First-principles data

PBEsol predicts that KCaWNbO6 [F-43m] (5 GPa) has an electronic density of states near the Fermi level (within about 0.2 eV) of 0.227 states/eV per atom. HSE06 predicts that La2YLuO6 [Pm] (ε_biax = +1.6% in the (100) plane, all other strains zero) has a calculated E_gap of 5.41 eV. rev-vdW-DF2 predicts that Co2PCl [R3m] (2 GPa) has a ΔV/V of -4.426 %. Experimentally, GaAl3O6 (alloy, R-3c) has a band gap of 7.88 eV (film, XPS energy-loss onset). PBE gives GaAl3O6 [R-3] (-1% biaxial strain in the (0001) plane) a calculated minimum direct energy gap of 4.802 eV. CHGNet 0.3.0 (machine-learned potential) gives YFeCu [Imma] (+1% biaxial strain in the (001) plane) a mean atomic volume of 16.6 Å3/atom. LDA predicts that Hf2TiO6 [I4/mmm] (16 GPa) has a calculated E_gap of 1.43 eV. In the lab, Mn3Ga (I4/mmm) shows an ordered moment of 3 μB (powder, for Mn, neutron diffraction). WC gives cubic Mn3Ga [Fm-3m] (FM) an electronic density of states near the Fermi level (within about 0.4 eV) of 1.295 states/eV per atom, a degree of spin polarisation around E_F of 11.77 % and a largest local magnetic moment (spin contribution) of 1.247 Bohr magnetons. PBEsol predicts that AlB2P2As [P3m1] has a ΔE_f of -0.14 eV per atom. rVV10 predicts that HfPtS4 [P2/m] (remark: doubtful) has a harmonic average of the effective mass of holes over crystal directions of 0.651 m0. PBEsol predicts that ordered CdS0.6Se0.4 [R3m] (-0.5% isotropic strain within the (11-20) plane) has a strain perpendicular to the (11-20) plane of 0.561 %. In the lab, LaTe (Fm-3m) shows a volume of 33.32 Å³/atom (diffraction). AM05 predicts that B1 LaTe has a mean atomic volume of 32.7 Å3/atom. SevenNet-0 (machine-learned potential) predicts that NbRuCoAl [P4mm] (-1.6% biaxial strain in the (001) plane) (remark: doubtful: it relaxed to a cell whose proportions differ from the given one's by over 8%) has a mean atomic volume of 13.8 Å3/atom. PBE gives Mn2OTe [P-6m2] (remark: doubtful) a ΔE_f of -0.37 eV per atom. LDA predicts that SrMgPt6O8 [Pm-3] (constrained to the CaMgPt6O8 lattice) (remark: doubtful) has an electronic density of states near the Fermi level (within about 0.4 eV) of 0.222 states/eV per atom. PBEsol predicts that ordered Si0.5Ge0.125Sn0.375 [R3m] (-0.8% isotropic strain within the (0001) plane) has an a-axis length of 4.090 Å, a c-axis length of 41.36 Å, a theoretical density of 4.498 g cm⁻³, an average nearest-neighbor distance ⟨d_NN⟩ of 2.481 Å, a shortest Si–neighbor distance in the first coordination shell of 2.353 Å and a longest Si bond length in the first coordination shell of 2.585 Å. MACE-MPA-0 (machine-learned potential) predicts that CoCu2 [I4/mmm] (+1% isotropic strain within the (110) plane) has a strain energy E_s of 0.829 meV/atom and an avg. in-plane stress (+ = tension) of 1.091 GPa.